Computed values

Ba₂OTe in R3̄m, -0.75% biaxial strain parallel to (112̄0) by HSE06@PBE -> calculated smallest direct gap 2.361 eV [experimental value: unstrained Ba2OTe (P4/nmm): optical gap 3.0 eV (approximate value)]
titanium orthosilicate in F4̄3m, +1.5% biaxial strain parallel to (001) by LDA+U -> calculated smallest direct gap 4.388 eV
pyrite-type RuS2 in Pa-3 by HSE06 -> calculated smallest direct gap 1.972 eV [experimental value: smallest direct gap 1.85 eV]
cotunnite-type CaH2 in Pnma, -2.4% biaxial strain in the (010) plane by HSE06@PBE -> calculated smallest direct gap 4.977 eV
CdHgZn2S4 in Cm, -3% biaxial strain in the (100) plane, other dimensions held by HSE06@PBE -> calculated smallest direct gap 1.965 eV
GeBi₂Sb₂Te₇ in P3̄m1 by HSE06@PBE (remark: doubtful: the step to a band edge, which was taken from another method's bands, may not hold here) -> calculated smallest direct gap 0.446 eV
HGaO₂ in Pmn2₁, constrained to the HInO₂ lattice by TPSS -> calculated smallest direct gap 1.720 eV [experimental value: HGaO2 (Pnma): band gap 5.27 eV (film)]
Sr₂LaTaO₆ in Pmm2, under 2 GPa by HSE06@PBE -> calculated smallest direct gap 4.226 eV
BaCaTi₂O₆ in Fm3̄m, constrained to the BaSrTi₂O₆ lattice by r²SCAN -> calculated smallest direct gap 2.199 eV
AgAlSSe in Cc by GGA-PBE -> calculated smallest direct gap 1.456 eV
Al₄PSbAs₂ in I4̄, +2.4% biaxial strain parallel to (001) by PBE0 -> calculated smallest direct gap 2.234 eV
α-stannous oxide, -2% biaxial strain parallel to (001) by vdW-DF (remark: doubtful: it relaxed to a cell whose proportions differ from the given one's by over 8%) -> calculated smallest direct gap 1.842 eV [experimental value: unstrained SnO (P4/nmm): smallest direct gap 2.27 eV]